We ran r2SCAN+U on Mn7(PO4)6 in P-1, No. 2 and found that its mean atomic volume is 12 Å³ per atom.
We ran r²SCAN on scheelite thulium orthovanadate and found that its mean atomic volume is 11 Å³ per atom. In experiments on TmVO4 (I41/amd), the volume is 12.66 Å³/atom (diffraction).
When CaNi3 in R-3m, No. 166 is calculated with r2SCAN+rVV10, the mean atomic volume is 14 Å³ per atom.
We ran r²SCAN on InTeS2 in R-3m and found that its mean atomic volume is 26 Å³ per atom.
We ran r²SCAN on Ta3Mo in Immm, No. 71 and found that its mean atomic volume is 17 Å³ per atom.
When Ca3GdTe4 in Pmmm, No. 47 is calculated with r²SCAN, the mean atomic volume is 32 Å³ per atom.
We ran r2SCAN+rVV10 on NaCl-type magnesium selenide and found that its mean atomic volume is 20 Å³ per atom.
When Sb2S3 (antimony(III) sulfide) in Fd-3m, No. 227 is calculated with HSE06+D3, the mean atomic volume is 30 Å³ per atom. In experiments on Sb2S3 (Pnma), the volume is 24.37 Å³/atom (diffraction).
When InAsTe3 in R3m is calculated with r2SCAN+rVV10, the mean atomic volume is 30 Å³ per atom.
When LiScO2 (lithium scandium oxide) in R-3m, No. 166 is calculated with r²SCAN, the mean atomic volume is 10 Å³ per atom.
When Cu2MgSnSe4 (copper magnesium tin selenide) in I-42m, No. 121 is calculated with r²SCAN, the mean atomic volume is 24 Å³ per atom.
We ran r2SCAN+rVV10 on K2SO3 (dipotassium sulfite) in P-3m1, No. 164 and found that its mean atomic volume is 17 Å³ per atom.